Calculated properties

tetragonal XeF2 [I4/mmm] by r2SCAN+rVV10 => theoretical VBM–CBM gap 3.02 eV
trigonal MgBe2V2O8 [P-3] by HSE06 => theoretical VBM–CBM gap 5.01 eV
orthorhombic MgAl2GeN4 [Pmn21] by DD-r2SCANH with spin-orbit coupling => theoretical VBM–CBM gap 5.79 eV
orthorhombic Co3Pt [Pmmn] by r2SCAN => theoretical VBM–CBM gap 0.00 eV
orthorhombic KB3Se5 [P21212] by DD-r2SCANH with spin-orbit coupling => theoretical VBM–CBM gap 3.76 eV
Cu2AlBSe4 [I-4] by r2SCAN => theoretical VBM–CBM gap 1.83 eV
Cs2Nd2(SeO3)(TeO3)I4 [P21/m] by HSE06 (remark: 4f levels left out) => theoretical VBM–CBM gap 4.49 eV
orthorhombic Li2GeAs2 [Fdd2] by DD-r2SCANH with spin-orbit coupling => theoretical VBM–CBM gap 1.62 eV
HgGa2SiAs4 [I-4] by r2SCAN+rVV10 => theoretical VBM–CBM gap 0.30 eV
monoclinic Te8S [C2] by r2SCAN => theoretical VBM–CBM gap 0.75 eV
Ni9O14 [P-1] by r2SCAN+U => theoretical VBM–CBM gap 0.75 eV
monoclinic Sr3MoO6 [P21/c] by HSE06 => theoretical VBM–CBM gap 3.70 eV
wurtzite AlSb [P63mc] by G0W0 with spin-orbit coupling => theoretical VBM–CBM gap 1.69 eV [experimental value: AlSb (zincblende, F-43m): band gap 1.58 eV (300 K)]
orthorhombic HfTi3Nb2Sb2 [Pmm2] by PBEsol => theoretical VBM–CBM gap 0.00 eV
cubic SnWO4 by r2SCANh => theoretical VBM–CBM gap 4.69 eV [experimental value: band gap 2.6 eV (β, cubic)]
NaYVWO6 [P21] by r2SCANh => theoretical VBM–CBM gap 1.47 eV
wolframite-type FeVO4 [P2/c] by r2SCAN+U => theoretical VBM–CBM gap 1.85 eV [experimental value: FeVO4 (phase I, P-1): band gap 2.1 eV]
trigonal MgZnO2 [P3m1] by HSE06 => theoretical VBM–CBM gap 3.53 eV [experimental value: Mg0.5Zn0.5O (alloy): band gap 4.5 eV (film, metastable solid solution)]
La5Y2Ga7O21 [R3] by r2SCAN => theoretical VBM–CBM gap 4.51 eV
Li4Tl3Pb [I4/mmm] by r2SCAN => theoretical VBM–CBM gap 0.00 eV
Sm2Al3O6N [P-421m] by r2SCAN (remark: 4f levels left out) => theoretical VBM–CBM gap 4.19 eV
hexagonal CaSe [P63/mmc] by HSE06 => theoretical VBM–CBM gap 3.20 eV [experimental value: CaSe (Fm-3m): band gap 3.85 eV]
tetragonal PbSe [I41/amd] by HSE06 => theoretical VBM–CBM gap 1.34 eV [experimental value: PbSe (cubic, Fm-3m): band gap 0.28 eV (direct)]
tetragonal ClF [I4mm] by HSE06 => theoretical VBM–CBM gap 4.02 eV
triclinic CeHf7O16 [P-1] by HSE06 => theoretical VBM–CBM gap 4.00 eV
rhombohedral RuB2 [R-3m] by vdW-DF3-opt2 => theoretical VBM–CBM gap 0.00 eV [experimental value: RuB2 (Pmmn): band gap 0 eV (a metal, no gap)]
monoclinic Ba2Te7O16 [P2] by HSE06 => theoretical VBM–CBM gap 2.73 eV
Cs2SnTe3 [P-1] by HSE06 => theoretical VBM–CBM gap 1.96 eV
cubic Zn8TeSe7 [F-43m] by r2SCAN => theoretical VBM–CBM gap 1.60 eV
triclinic (OF2)(PF5) [P-1] by HSE06 => theoretical VBM–CBM gap 5.94 eV
tetragonal MgCd4S5 [I-4] by DD-RSH-CAM with spin-orbit coupling => theoretical VBM–CBM gap 3.24 eV
NASICON NaZr2(PO4)3 by HSE06 => theoretical VBM–CBM gap 6.21 eV